[GGA-PBEsol] InB3As4 in P-43m: density = 5.472 g/cm3, ⟨dNN⟩ = 2.197 angstrom, lattice parameter a = 5.138 angstrom, average distance from the As site to its 3 nearest neighbors = 2.162 angstrom
[PBE+D3(BJ)] ordered GaSe0.5S0.5 in P-6m2: lattice parameter a = 3.681 angstrom, unit cell dimension c = 15.57 angstrom, density = 4.551 g/cm3, ⟨dNN⟩ = 2.406 angstrom
[PBE+U] La2O11Sr2V4 in P1: largest local spin magnetic moment μ_spin = 1.820 Bohr magnetons
[GGA-PBE] ordered Sn0.5Si4.5C in P3, (0001) plane strained biaxially by +1%: out-of-plane strain normal to (0001) = -0.337 %
[GGA-PBEsol] O6Si2Sn in C2, (001) plane strained biaxially by -0.8% (remark: doubtful): directionally averaged hole effective mass (harmonic mean) = 3.071 m₀
[PET-OMat-S (machine-learned potential)] ScBN2 in R3m: average volume per atom = 10.2 Å3/atom
[r²SCAN] ordered Hg0.5Mg0.5Se0.5Te0.5 in Pmm2: minimum optical phonon frequency ω_min at the Γ point (imaginary modes negative) = 26.60 cm^-1
[GGA-PBEsol] AsHLi4 in I4_1/a (remark: without LO-TO splitting): highest optical phonon frequency at Γ = 937 cm^-1
[GGA-PBE] Br4F2Mg3 in I4/mmm: lattice parameter a = 7.857 angstrom, unit cell dimension c = 7.652 angstrom, density = 3.027 g/cm3, ⟨dNN⟩ = 2.279 angstrom
[revTPSS] In in Im-3m: average volume per atom = 25.5 Å3/atom [experiment: In (I4/mmm): volume = 26.14 Å³/atom (diffraction)]
[PBE+D3(BJ)] α-Sn in Fd-3m, -0.8% uniaxial deformation along [001]: D(E) averaged from about 0.2 eV below to about 0.2 eV above EF = 0.062 states/eV per atom, energy difference ΔE with respect to the unstrained lattice = 0.271 meV/atom, longitudinal stress in uniaxial tension (+) or compression (−) = -0.308 GPa
[GGA-PBEsol] PW in P-6m2, pressure: 10 GPa: average volume per atom = 13.8 Å3/atom [experiment: PW (Pnma) at ambient pressure: volume = 14.39 Å³/atom (diffraction)]
[r2SCAN+rVV10] NiPSe3 in R3: average volume per atom = 21.4 Å3/atom
[PET-OMat-S (machine-learned potential)] zinc-blende InSb, +2% uniaxial deformation along [001]: minimum optical phonon frequency ω_min at the Γ point (imaginary modes negative) = 159.7 cm^-1
[GGA-PBE] FeNi6Pt in Fm-3m, (111) plane strained biaxially by +2%: computed bandgap = 0.00 eV
[WC] CoCuLa2Sb4 in P-4m2, (001) plane strained biaxially by -0.75% (remark: doubtful): largest local spin magnetic moment μ_spin = 0.907 Bohr magnetons
[r²SCAN] FeNi in R-3m: net spin moment = 1.72 Bohr magnetons per atom [experiment: Fe0.5Ni0.5 (alloy, Fm-3m): saturation moment per atom = 1.56 μB (single crystal, 300 K, disordered, volume magnetization)]
[GGA-PBEsol] rutile O2Ti in P4_2/mnm, +1.5% [001]/[100] shear strain: ⟨dNN⟩ = 1.940 angstrom, minimum distance from Ti to its nearest neighbors = 1.940 angstrom, distance from titanium to the furthest atom in its first coordination sphere = 1.978 angstrom
[PBE+D3(BJ)] ordered NbS0.5Se1.5 in P3m1: average volume per atom = 20.6 Å3/atom
[LAK] L11 CuNi: net spin moment = 0.28 Bohr magnetons per atom
[GGA-PBEsol] Al2Ga2InN6Y in Cm: formation energy = -0.85 eV atom⁻¹
[GGA-PBEsol] ordered Ba0.5Sr0.5TiO3 in Imm2, (001) plane strained biaxially by +1.5%: lattice parameter a = 5.664 angstrom, unit-cell edge length b = 7.961 angstrom, unit cell dimension c = 5.551 angstrom, density = 5.529 g/cm3, ⟨dNN⟩ = 2.062 angstrom, minimum distance from Ba to its nearest neighbors = 2.716 angstrom
[RPBE] Ga3S4Sb in I4/mmm: D(E) averaged from about 0.2 eV below to about 0.2 eV above EF = 0.459 states/eV per atom
[GGA-PBE] O8SiTiZr2 in Cmmm: directionally averaged hole effective mass (harmonic mean) = 1.980 m₀, Voigt–Reuss–Hill shear modulus = 109.5 GPa, Hill Young's modulus EH = 280.9 GPa
[r2SCAN+rVV10] CoSO4 in Cmcm, spins ferromagnetic: net spin moment = 0.50 Bohr magnetons per atom
[r2SCAN+SOC] Pt2TiZn in Fm-3m: computed bandgap = 0.00 eV
[PBE+D3(BJ)] GePtS2Se2 in P3m1, (0001) in-plane biaxial strain of +3%, no out-of-plane cell relaxation: ⟨dNN⟩ = 2.502 angstrom, minimum distance from Ge to its nearest neighbors = 2.514 angstrom, distance from germanium to the furthest atom in its first coordination sphere = 2.600 angstrom
[optB88-vdW] CGe3 in P6_3mc, (0001) plane strained biaxially by +2.25%: D(E) averaged from about 0.2 eV below to about 0.2 eV above EF = 0.138 states/eV per atom
[GGA-PBE] GeLiNbO5 in Pnma, -0.5% uniaxial deformation along [100]: distance from oxygen to the furthest atom in its first coordination sphere = 1.906 angstrom, mean lateral strain ε_lat = 0.127 %
[SevenNet-l3i5 (machine-learned potential)] Mn2PtZn in P4/mmm: average volume per atom = 14.4 Å3/atom
[r2SCAN+rVV10] Cl8ScTa in P2, (001) in-plane biaxial strain of +2%, no out-of-plane cell relaxation (remark: doubtful: it includes the strain energy of another functional's geometry): energy difference ΔE with respect to the unstrained lattice = 4.200 meV/atom
[PET-OMat-S+D3(BJ) (machine-learned potential)] C2HfSi in R3m, pressure: 6 GPa: average volume per atom = 12.6 Å3/atom